Simulation summary

[r²SCAN] ZrSi2 in Cmcm, at 15 GPa: lattice constant a = 3.593 Å, lattice constant b = 14.18 Å, lattice constant c = 3.581 Å, density = 5.367 g/cm³, mean distance to the nearest neighbour = 2.509 Å, shortest distance from Zr to its first shell of neighbours = 2.634 Å; vs expt.: ZrSi2 (Cmcm): a = 3.697, b = 14.74, c = 3.666 Å (powder, Debye-Scherrer X-ray diffraction, on the paper's own axes); ZrSi2 (Cmcm) at ambient pressure: density 4.9 g/cm³ (300 K)
[GGA-PBEsol] LiCd2InTe4 in I-42m: lattice constant a = 6.459 Å, lattice constant c = 12.78 Å, density = 5.337 g/cm³, mean distance to the nearest neighbour = 2.757 Å
[r2SCAN+rVV10] orthorhombic SnSi4C3Ge2 in #44, +0.5% isotropic strain within the (100) plane: lattice constant a = 3.110 Å, lattice constant b = 3.242 Å, lattice constant c = 31.95 Å, density = 4.251 g/cm³, mean distance to the nearest neighbour = 2.028 Å, shortest distance from Si to its first shell of neighbours = 1.803 Å
[r²SCAN] trigonal Ag2SrBaP2 in #164: lattice constant a = 4.452 Å, lattice constant c = 8.633 Å, density = 5.633 g/cm³, mean distance to the nearest neighbour = 2.829 Å
[r²SCAN] rhombohedral In2B2Al3As7 in #160, -3% isotropic strain within the (0001) plane: lattice constant a = 3.818 Å, lattice constant c = 69.41 Å, density = 4.870 g/cm³, mean distance to the nearest neighbour = 2.303 Å, shortest distance from B to its first shell of neighbours = 2.055 Å, longest distance from B to its first shell of neighbours = 2.079 Å
[r²SCAN] orthorhombic CuPtRuTi in #47, pressure: 6 GPa: lattice constant a = 3.470 Å, lattice constant b = 3.844 Å, lattice constant c = 4.032 Å, density = 12.59 g/cm³, mean distance to the nearest neighbour = 2.589 Å, mean distance from the Ru site to its 12 nearest neighbours = 2.678 Å
[r²SCAN] In2Ga2PSb3 in P3m1, at 6 GPa: lattice constant a = 4.210 Å, lattice constant c = 14.10 Å, density = 5.873 g/cm³, mean distance to the nearest neighbour = 2.572 Å, shortest distance from Ga to its first shell of neighbours = 2.498 Å, longest distance from Ga to its first shell of neighbours = 2.603 Å
[GGA-PBEsol] Sr2CuF6 in Cmce: lattice constant a = 16.35 Å, lattice constant b = 5.712 Å, lattice constant c = 5.708 Å, density = 4.395 g/cm³, mean distance to the nearest neighbour = 2.148 Å; vs expt.: a = 16.446, b = 5.708, c = 5.708 Å (diffraction, on the paper's own axes); Sr2CuF6 (P-4b2): density 4.29 g/cm³ (powder, direct density measurement)
[r²SCAN] GaTa2C MAX phase in #194, -1% isotropic strain within the (0001) plane: lattice constant a = 3.077 Å, lattice constant c = 13.71 Å, density = 13.11 g/cm³, mean distance to the nearest neighbour = 2.332 Å, shortest distance from C to its first shell of neighbours = 2.173 Å, longest distance from C to its first shell of neighbours = 2.173 Å; vs expt.: unstrained GaTa2C (MAX phase, P63/mmc): a = 3.1, c = 13.57 Å; unstrained GaTa2C (P63/mmc): density 13.05 g/cm³ (theoretical density from lattice parameters)
[r²SCAN] monoclinic Mo2As3 in #12, +1.6% isotropic strain within the (001) plane: lattice constant a = 13.62 Å, lattice constant b = 3.326 Å, lattice constant c = 9.686 Å, density = 7.750 g/cm³, mean distance to the nearest neighbour = 2.514 Å, shortest distance from Mo to its first shell of neighbours = 2.522 Å; vs expt.: Mo2As3 (C2/m): b = 3.235, c = 9.643 Å (quoted from ICSD 43184, on the paper's own axes)
[r2SCAN+rVV10] trigonal Zn2In2O5 in #164: lattice constant a = 3.223 Å, lattice constant c = 11.77 Å, density = 6.904 g/cm³, mean distance to the nearest neighbour = 2.125 Å
[r2SCAN+rVV10] monoclinic TaZr2S6 in #12: lattice constant a = 13.32 Å, lattice constant b = 3.552 Å, lattice constant c = 8.529 Å, density = 4.755 g/cm³, mean distance to the nearest neighbour = 2.503 Å, β of the conventional cell = 105.9 °